DFT results

1. trigonal Pb$_2$MgSeTe$_2$ (P$\bar{3}$m1): DFT-PBE elastic constant C13 32.11 GPa, elastic constant C33 67.66 GPa, elastic constant C44 29.83 GPa, Poisson's ratio (Hill average) 0.276, longitudinal speed of sound in a polycrystal 3.268 km/s, transverse speed of sound in a polycrystal 1.818 km/s
2. rhombohedral LiFe$_6$SnGe$_3$ (R3m), (0001) in-plane biaxial strain of -0.8%: SevenNet-l3i5 (machine-learned potential) energy relative to the unstrained cell 0.956 meV/atom, mean in-plane stress, positive in tension -1.439 GPa
3. rhombohedral SrMgCl$_4$ (R$\bar{3}$m): PET-MAD-S 1.6 (machine-learned potential) volume 24.8 Å³ per atom
4. monoclinic Y$_2$In$_3$GaN$_6$ (Cm): HSE03 calculated band gap 1.63 eV
5. tetragonal Pb$_2$ZrTiO$_6$ (P4/mmm): DFT-PBEsol energy of formation -2.45 eV per atom
6. cubic Ag$_2$O (Pn$\bar{3}$m), (001) in-plane biaxial strain of -1.5%: PET-OMat-S (machine-learned potential) lowest optical phonon at the zone centre (negative if imaginary) 32.50 cm⁻¹
7. hexagonal ZrZnP (P$\bar{6}$2m), +2.4% uniaxial deformation along [0001]: PET-MAD-S 1.6 (machine-learned potential) volume 16.0 Å³ per atom
8. hexagonal Ta$_2$VN$_3$ (P$\bar{6}$m2): DFT-PBE energy of formation -0.95 eV per atom
9. GaAl2N3 (Cm), Cm order with 39% unlike pairs: PBE+D3 (remark: doubtful: it includes the strain energy of another functional's geometry) energy relative to the Cm order with 44% unlike pairs -0.877 meV/atom
10. orthorhombic CuGaS$_2$ (Fdd2): SevenNet-0+D3(BJ) (machine-learned potential) volume 18.3 Å³ per atom [measured: CuGaS2 (I-42d): volume = 18.75 Å³/atom (diffraction)]
11. calcite-type MnCO3: PBE0 (remark: not the ground state) net moment 1.00 μB per atom
12. Zn5Se3Te2 (Imm2), +2% uniaxial strain along [001]: SevenNet-0 (machine-learned potential) energy relative to the unstrained cell 0.996 meV/atom, uniaxial stress, positive in tension 0.633 GPa
13. AlNbO4 (P-4m2): DFT-PBEsol volume 9.7 Å³ per atom
14. BaHfPCl (R3m): PET-OMat-S (machine-learned potential) bulk modulus 41 GPa
15. tetragonal Hf$_2$Au (I4/mmm): DFT-PBE lowest optical phonon at the zone centre (negative if imaginary) 87.78 cm⁻¹
16. Ca2RuSnO6 (I4/m): SevenNet-0 (machine-learned potential) volume 12.5 Å³ per atom